Computed values

We ran rVV10 on monoclinic C7H3F2N [P21/m] (1 GPa) and found that its V/N is 10.6 Å^3/atom. Measurements on C7H3F2N (P21/m) at ambient pressure find a volume of 11.80 Å³/atom (172 K, diffraction).